First-principles data

Q: What does r²SCAN give for Na8Mg9Al6SiP16 (P1, #1)?
A: The average volume per atom is 20.8 Å³ per atom.

Task: estimate the r²SCAN result for sodium gallium hafnium nitride (NaGa2Hf2N5) (P63mc, #186).
Answer: modulus of rigidity 83 GPa and tensile modulus 211 GPa

Task: estimate the r²SCAN+rVV10 result for Li3SiTe3 (P-3).
Answer: E_f -0.69 eV/atom

Task: estimate the r²SCAN result for LaCdON (R-3m, #166).
Answer: magnetization M 0.00 μ_B/atom

Q: What does r²SCAN+rVV10 give for the (10-17) facet of AlSi3AsSe6 (R3m, #160) (remark: may be polar)?
A: The surface energy is 0.36 J m⁻².

Task: estimate the r²SCAN result for the (20-3) facet of magnesium zinc oxide (Mg4Zn3O7) (C2/m, #12).
Answer: surface energy 0.98 J m⁻²

Task: estimate the r²SCAN result for the Re-Co compound Re3Co (R-3m, #166).
Answer: K_0 351 GPa

Task: estimate the r²SCAN result for the Pt-Cu compound Pt2Cu3 (R-3m, #166).
Answer: average volume per atom 13.3 Å³ per atom

Q: What does HSE06 with spin-orbit coupling give for lithium magnesium aluminum phosphide (LiMgAl3P4) (Pmn21, #31)?
A: The difference between the direct and fundamental band gaps (HSE06+SOC) is 0.07 eV and the spin–orbit lowering of the HSE06 gap E_g is 0.01 eV.

Task: estimate the r²SCAN result for the (101) facet of LuZr2Pt3Sn2Bi (Imm2, #44) (remark: may be polar).
Answer: surface energy 1.56 J m⁻²

Task: estimate the an estimate of Ce³⁺'s light (r²SCAN+U ΔSCF and a learned potential's force constants) result for CsRb3Lu4O8 (R-3m).
Answer: estimated ΔE_Stokes(Ce³⁺) 0.30 eV and estimated PL linewidth of each Ce(III) doublet component at T = 300 K 240 meV

Task: estimate the r²SCAN result for the (11-20) surface of La6IrGa2 (P-62m).
Answer: surface energy 0.86 J m⁻²

Task: estimate the r²SCAN result for the (01-15) facet of scandium zirconium copper arsenide (ScZrCu2As3) (R3m, #160).
Answer: surface energy 0.65 J m⁻²

Task: estimate the r²SCAN result for the Mn-Al compound MnAl2 (I4/mmm, #139) (no spin).
Answer: volumetric mass density 4.66 g/cm³, E_coh per atom 3.53 eV/atom and electronic density of states at the Fermi level N(E_F) 2.236 per eV per atom

Q: What does r²SCAN give for rubidium yttrium germanide (RbY4Ge5) (Cmcm, #63)?
A: The average volume per atom is 27.4 Å³ per atom.

Q: What does r²SCAN give for the Sm-Re-Al compound Sm4Re3Al5 (C2221, #20)?
A: The modulus of rigidity is 55 GPa and the tensile modulus is 141 GPa.